[LDA] wurtzite ZnO (remark: without LO-TO splitting): highest zone-center phonon frequency = 554 cm-1; vs measured: highest zone-centre phonon = 552 cm⁻¹ (the silent B1 mode, at 10 K, by inelastic neutron scattering, on a single crystal)